{"compound": "rhombohedral GaNaO2", "space_group": "R-3m", "method": "LDA+U", "calculated smallest direct gap [eV]": 1.477}
{"compound": "trigonal Ta2CsNaS4", "space_group": "P-3m1", "method": "r2SCAN", "formation energy [eV per atom]": -1.28}
{"compound": "hexagonal Ag2Rb2SeTe", "space_group": "P-6m2", "method": "PBEsol", "remark": "without LO-TO splitting", "highest zone-center phonon frequency [cm⁻¹]": 165}
{"compound": "SrVO2", "space_group": "R-3m", "system": "on the lattice of CaVO2", "method": "HSE06", "remark": "doubtful", "calculated band gap [eV]": 1.11}
{"compound": "monoclinic Al3Cu2Co", "space_group": "C2/m", "method": "LDA", "remark": "doubtful: it includes the strain energy of another functional's geometry", "formation energy [eV per atom]": -0.38}
{"compound": "trigonal NbHfSi2C4", "space_group": "P3m1", "system": "ε_biax = -2.25% in the (0001) plane, all other strains zero", "method": "mBEEF", "density of states within about 0.2 eV of the Fermi level [states/eV per atom]": 0.360, "energy relative to the unstrained cell [meV/atom]": 18.49, "mean in-plane stress, positive in tension [GPa]": -10.79}
{"compound": "CsCdSb", "space_group": "P63/mmc", "method": "PBEsol", "remark": "doubtful: the gap is so narrow that the bands may be crossed or inverted", "calculated band gap [eV]": 0.08}
{"compound": "rhombohedral Pt4Si3Ge", "space_group": "R3m", "method": "HSE06", "remark": "doubtful", "density of states within about 0.2 eV of the Fermi level [states/eV per atom]": 0.125}
{"compound": "hexagonal Al6Ga2Ru", "space_group": "P-62m", "method": "HSE06", "volume [Å³ per atom]": 16.0}
{"compound": "monoclinic VHfS4", "space_group": "P2/m", "method": "rVV10", "net magnetic moment [μB per atom]": 0.17}
{"compound": "LaRuCuB2", "space_group": "I-4m2", "method": "PBEsol", "remark": "without LO-TO splitting", "highest zone-center phonon frequency [cm⁻¹]": 524}
{"compound": "orthorhombic InAl2Co4Mn", "space_group": "Pmmm", "method": "WC", "net magnetic moment [μB per atom]": 0.57}
{"compound": "rhombohedral MoNbTi6C4", "space_group": "R3m", "method": "HSE03+SOC", "calculated band gap [eV]": 0.00}
{"compound": "Ta2WVC4", "space_group": "Amm2", "method": "PBEsol", "resistivity at 300 K [μΩ cm]": 64.5}
{"compound": "NbTaCr", "space_group": "Imma", "method": "MACE-MPA-0 (machine-learned potential)", "remark": "without LO-TO splitting", "highest zone-center phonon frequency [cm⁻¹]": 224}
{"compound": "trigonal TaSnTiSe6", "space_group": "P3m1", "system": "biaxial ε∥ = +1%, (10-10) plane", "method": "r2SCAN+D3(BJ)", "lowest optical phonon at the zone centre (negative if imaginary) [cm⁻¹]": 17.52}
{"compound": "orthorhombic MoZr2TaP4", "space_group": "Pmm2", "method": "r2SCAN", "formation energy [eV per atom]": -1.06}
{"compound": "rhombohedral Mg2STe", "space_group": "R3m", "system": "biaxial ε∥ = +1.5%, (0001) plane", "method": "r2SCAN", "remark": "without LO-TO splitting", "highest zone-center phonon frequency [cm⁻¹]": 345}
{"compound": "SiSn", "space_group": "Pmna", "method": "HSE06", "volume [Å³ per atom]": 26.5}
{"compound": "tetragonal Al3Rh2Ta", "space_group": "P4/mmm", "method": "r2SCAN", "formation energy [eV per atom]": -0.86}
{"compound": "monoclinic ThAg2K2S4", "space_group": "C2/m", "method": "optB86b-vdW", "formation energy [eV per atom]": -1.31}
{"compound": "tetragonal AuNbTa2", "space_group": "P4/mmm", "method": "WC", "density of states within about 0.4 eV of the Fermi level [states/eV per atom]": 0.877}
{"compound": "tetragonal InAuBaGe2", "space_group": "I4mm", "system": "lattice parameters set to BaAuAlGe2 values", "method": "r2SCAN+SOC", "density of states within about 0.2 eV of the Fermi level [states/eV per atom]": 0.318}
{"compound": "YZr2N3", "space_group": "P-3m1", "method": "LDA", "density of states within about 0.2 eV of the Fermi level [states/eV per atom]": 0.259}
{"compound": "CaZr2Ir2", "space_group": "Fmmm", "method": "PBEsol", "density of states within about 0.4 eV of the Fermi level [states/eV per atom]": 0.649, "highest zone-centre vibration of the computed cell [cm⁻¹]": 270.9}
{"compound": "Hf2CuGa", "space_group": "Fm-3m", "method": "HSE06", "remark": "doubtful: it includes the strain energy of another functional's geometry", "formation energy [eV per atom]": -0.29}
{"compound": "tetragonal V2LuLaO8", "space_group": "I-4m2", "system": "lattice parameters set to LuInV2O8 values", "method": "CHGNet 0.3.0 (machine-learned potential)", "remark": "without LO-TO splitting", "highest zone-center phonon frequency [cm⁻¹]": 924}
{"compound": "monoclinic LaBa3O4", "space_group": "C2/m", "system": "biaxial ε∥ = -4.5%, (001) plane", "method": "vdW-DF2", "density of states within about 0.2 eV of the Fermi level [states/eV per atom]": 0.257, "energy relative to the unstrained cell [meV/atom]": 42.80, "mean in-plane stress, positive in tension [GPa]": -7.459}
{"compound": "ZrSi2-type HfSi2", "method": "PBEsol", "remark": "without LO-TO splitting", "highest zone-center phonon frequency [cm⁻¹]": 446}
{"compound": "tetragonal Al4SbAsBi2", "space_group": "I-4", "system": "lattice parameters set to Ga4SbAsBi2 values", "method": "r2SCAN", "lowest optical phonon at the zone centre (negative if imaginary) [cm⁻¹]": 57.32}
{"compound": "orthorhombic Al2In2P3Sb", "space_group": "Amm2", "method": "LDA", "volume [Å³ per atom]": 24.3}
{"compound": "orthorhombic CoGe", "space_group": "Pnma", "system": "biaxial ε∥ = -3%, (010) plane", "method": "HSE06", "calculated band gap [eV]": 0.00, "measured": "unstrained CoGe (P213): band gap 0 eV (metallic, no gap)"}